With r²SCAN, we obtain for W$_2$Li$_2$O$_7$ (P$\bar{1}$) (-2% biaxial strain in the (001) plane) a mean electron mass of 3.55 m_e. Calculations on 10H-ZnS with PBEsol yield a mean electron mass of 0.17 m_e. Measurements on ZnS (phase not stated) find an electron mass of 0.28 m_e (300 K). Calculations on antifluorite Li$_2$S (Fm$\bar{3}$m) with PBE+D3 yield a mean electron mass of 0.40 m_e. Calculations on Cd$_2$SSe (Cm) (-0.5% biaxial strain in the (100) plane) with PBE yield a mean electron mass of 0.09 m_e. With PBEsol, we obtain for In$_2$AgLiS$_4$ (I$\bar{4}$) a mean electron mass of 0.18 m_e. With PBE, we obtain for GaAlAsP (Pmm2) a mean electron mass of 0.14 m_e. With PBE, we obtain for AlMgLiF$_6$ (P$\bar{3}$1c) a mean electron mass of 0.57 m_e. With WC, we obtain for NbScSr$_2$O$_6$ (I4/mmm) a mean electron mass of 0.57 m_e. With PBEsol, we obtain for InScY$_2$N$_4$ (R3m) (at 8 GPa) a mean electron mass of 0.35 m_e. With r²SCAN, we obtain for rock-salt AgBr a mean electron mass of 0.22 m_e. As measured, AgBr (Fm-3m) has an electron mass of 0.215 m_e. With PBE, we obtain for ZrSiC$_2$ (P6$_3$mc) (+0.75% biaxial strain in the (0001) plane) a mean electron mass of 0.50 m_e. Calculations on alpha-Zr$_2$N$_2$S (+1.2% biaxial strain in the (11-20) plane) with PBEsol yield a mean electron mass of 0.42 m_e. With LDA, we obtain for GeSiO4 (C2) (+1.6% biaxial strain in the (001) plane) a mean electron mass of 1.07 m_e. Calculations on NaGeNO (Pca21) (+4.5% shear strain between [001] and [010]) with PBEsol yield a mean electron mass of 0.33 m_e. Calculations on Al$_3$GaN$_4$ (P3m1) with PBEsol yield a mean electron mass of 0.27 m_e. Calculations on NbVO$_5$ (Pm) (+1.6% biaxial strain in the (001) plane, other dimensions held) with PBEsol (remark: doubtful) yield a mean electron mass of 0.75 m_e. Calculations on MgCdZn2Te4 (Cm) (+0.75% biaxial strain in the (001) plane) with PBE yield a mean electron mass of 0.09 m_e. With GLLB-SC, we obtain for Cd4PTe2Br (Pmm2) (+2.4% uniaxial strain along [100], other dimensions held) a mean electron mass of 0.11 m_e. With PBEsol, we obtain for Zn$_3$CdMg$_2$Se$_6$ (P3m1) (-1% biaxial strain in the (11-20) plane) a mean electron mass of 0.12 m_e. With r²SCAN, we obtain for Cd$_4$Mg$_2$Se$_3$Te$_3$ (P3m1) (-2.4% uniaxial strain along [11-20], other dimensions held) (remark: doubtful: the differences between the cells may be largely numerical noise or rounding) a mean electron mass of 0.15 m_e. With PBE, we obtain for Al$_2$Ga$_3$Sb$_5$ (R3m) (at 3 GPa) a mean electron mass of 0.03 m_e. With PBE+D3(BJ), we obtain for ZnHg$_2$PbTe$_4$ (Aem2) (remark: doubtful) a mean electron mass of 0.24 m_e. With PBE, we obtain for tetragonal ZrSrO$_3$ (I4/mcm) (-0.8% uniaxial strain along [001]) a mean electron mass of 0.68 m_e. Calculations on TiSnPb$_2$O$_6$ (P4mm) with PBEsol yield a mean electron mass of 0.52 m_e. Calculations on V$_2$NbTaO$_{10}$ (Pm) with PW91 (remark: doubtful) yield a mean electron mass of 1.41 m_e. With SCAN, we obtain for MnCdSSe (Cm) a mean electron mass of 0.12 m_e. With PBEsol, we obtain for Zn$_2$SSe (Cm) a mean electron mass of 0.13 m_e. With PBE, we obtain for AlYLa$_2$O$_6$ (Pm) a mean electron mass of 0.55 m_e. Calculations on SiO$_2$ (C2) (-2% uniaxial strain along [010]) with PBEsol yield a mean electron mass of 0.59 m_e. Experiment gives SiO2 (amorphous) an electron mass of 0.5 m_e (film, tunnelling effective mass, thermally grown thin oxide, Fowler-Nordheim tunnelling). Calculations on W3MoO12 (P4) with PBE (remark: doubtful) yield a mean electron mass of 0.24 m_e. With PBE, we obtain for HfY$_2$SiO$_7$ (Cm) a mean electron mass of 0.48 m_e. Calculations on rock-salt CaS (Fm$\bar{3}$m) (at 0.5 GPa) with LDA yield a mean electron mass of 0.39 m_e.